Computed values

| Formula | Symmetry | Case | Method | Calculated energy band gap [eV] | experiment |
|---|---|---|---|---|---|
| magnesium gallium lead nitride (MgGa2PbN4) | Pmm2, no. 25 | with the lattice vectors of MgGa2SnN4 | PBEsol+D3 | 0.20 | - |
| MgBi$_2$F$_{12}$ | P$\bar{1}$ | - | DSH+SOC | 7.93 | - |
| Hg$_3$ZnS$_2$Te$_2$ | Pmm2 | in the Cd$_3$ZnS$_2$Te$_2$ lattice | OFR2 | 0.00 | - |
| α-PbO2-type GeO2 | Pbcn | +4.5% shear strain between [010] and [100] | TPSSh | 3.29 | unstrained GeO2 (rutile, P42/mnm): band gap = 4.68 eV |
| Sc4HfZrN4 | C2/m | - | HSE06 | 0.00 | - |
| Bi6WO12 | R-3 | - | DSH | 3.89 | - |
| β′-TiCu$_4$ | - | - | HSE06 | 0.00 | - |
| V$_2$CSb | P6$_3$/mmc | - | HSE06 | 0.00 | - |
| Sr$_2$OPo | P4/nmm | [001], [110] shear strain component = +1.5% | mBEEF | 2.39 | - |
| W$_3$MoN$_4$ | P$\bar{6}$m2 | - | r²SCAN | 0.00 | - |
| Ga$_2$AsSb | P3m1 | in the Al$_2$AsSb lattice | Hartree-Fock | 5.28 | unstrained GaAs0.5Sb0.5 (alloy, F-43m): band gap = 0.81 eV |
| GaAl$_2$N$_3$ | Imm2 | at 3 GPa | HSE06 | 4.55 | GaAl2N3 (alloy, P63mc): band gap = 4.87 eV (film, optical transmittance and reflectance) |
| AlB2-type TiB$_2$ | - | - | HSEsol+SOC | 0.00 | band gap = 0 eV (a metal, no gap) |
| In$_2$Ga$_3$P$_2$As$_3$ | Imm2 | (001)-plane biaxial strain: +2% | HSE06 | 1.00 | - |
| ScZnRhO$_4$ | Imma | +1.5% biaxial strain in (100), no Poisson relaxation | HSE06 | 2.57 | - |
| Sn$_4$Se$_3$S | Cm | - | r²SCAN | 1.34 | Sn4Se3S (alloy, Pnma): band gap = 0.99 eV (77 K) |
| InGa$_2$Sb$_3$ | I$\bar{4}$m2 | at 2 GPa | PBEsol | 0.00 | - |
| MgZr$_3$ | P$\bar{6}$m2 | - | HISS+SOC | 0.00 | - |
| Li$_3$BN$_2$ | P4$_2$/mnm | at 5 GPa | LDA | 3.52 | - |
| Cs$_4$H$_4$TeS$_3$ | Cm | - | DD-PBE0 | 3.24 | - |
| Ga$_3$AlAs$_4$ | Amm2 | - | PBEsol | 0.65 | Ga0.75Al0.25As (alloy, F-43m): band gap = 1.81 eV (film, 300 K, direct, reflectivity) |
| TiPd | Pmma | in the TiAg lattice | HSE06 | 0.00 | - |
| SrCa$_3$Te$_2$S$_2$ | Cmmm | (001)-plane biaxial strain: -0.75% | HSE06 | 2.66 | - |
| ZrSn2Se4Te2 | P3m1 | - | r2SCAN+D3(BJ) | 0.00 | - |
| Cu$_8$Co | I4/mmm | - | PBEsol | 0.00 | - |
| BaSr2CaTe4 | Cmmm | - | PBEsol | 1.40 | - |
| Li$_2$CrOF$_5$ | Cm | in the Li$_2$MoOF$_5$ lattice | HSE06 | 4.06 | - |
| BaSrCdF$_6$ | Imm2 | - | DD-RSH-CAM | 10.71 | - |
| SrBi$_2$O$_6$ | P$\bar{3}$1m | - | SCAN0 | 3.68 | band gap = 1.93 eV (PbSb2O6 type) |
| VTi2SiC4 | P3m1 | -0.5% uniaxial strain along [11-20] | HSE12s | 0.00 | - |
| Sr2AgAl | C2 | - | HSE06 | 0.00 | - |
| ZrHfNbN$_3$ | P3m1 | - | LDA | 0.00 | - |